Calculated properties

Ta5Re3 intermetallic (space group P4/mmm), compare: elements by RPBE -> V_0 (RPBE) 17.08 Å³ per atom, ΔE_f (RPBE) -0.372 eV per atom
Cd2Ge2SbP3 (space group C2), compare: mixture by RPBE -> V_0 (RPBE) 26.06 Å³ per atom, ΔE_f (RPBE) -0.062 eV per atom
MoCoB (space group Pnma), compare: mixture by RPBE -> V_0 (RPBE) 10.39 Å³ per atom, ΔE_f (RPBE) -0.423 eV per atom; vs measured: volume 10.39 Å³/atom (diffraction)
Sr2Mg12Pt7 intermetallic (space group P-6), compare: mixture by RPBE -> V_0 (RPBE) 21.15 Å³ per atom, ΔE_f (RPBE) -0.714 eV per atom
MnRh (space group Pm-3m), compare: elements by RPBE -> V_0 (RPBE) 14.38 Å³ per atom, ΔE_f (RPBE) -0.248 eV per atom, largest magnetic moment on any atom in GGA-RPBE 3.65 μB; vs measured: volume 14.20 Å³/atom (diffraction)
ScNi2Al intermetallic (space group Fm-3m), compare: mixture by RPBE -> V_0 (RPBE) 14.30 Å³ per atom, ΔE_f (RPBE) -0.608 eV per atom
hafnium manganese antimonide HfMnSb2 (space group P-3m1), compare: elements by RPBE -> V_0 (RPBE) 23.68 Å³ per atom, ΔE_f (RPBE) -0.262 eV per atom, largest magnetic moment on any atom in GGA-RPBE 3.70 μB
palladium vanadium selenide Pd15VSe32 (space group P-1), compare: elements by RPBE -> V_0 (RPBE) 22.47 Å³ per atom, ΔE_f (RPBE) -0.200 eV per atom, largest magnetic moment on any atom in GGA-RPBE 2.18 μB